Crystal; Symmetry; Theory; Remark; Bulk modulus B [GPa]; experiment
lanthanum ferrite; #221; r²SCAN; doubtful; 151; LaFeO3 (Pnma): bulk modulus 170 GPa (powder, 290 K, high-pressure neutron diffraction to 5.5 GPa)